InSbNi2O6 (R3): theory against experiment

### Lattice constant a
| source | value | notes |
|---|---|---|
| PBE+U | 5.286 Å | calculated |
| DFT-PBEsol | 5.204 Å | calculated |
| lab | 5.216 Å | ordered corundum derivative (Ni3TeO6 type), powder, hexagonal setting, quoted from earlier experiment |
| lab | 5.217 Å | trigonal corundum-related Ni3TeO6 type, 295 K, hexagonal setting, X-ray powder diffraction |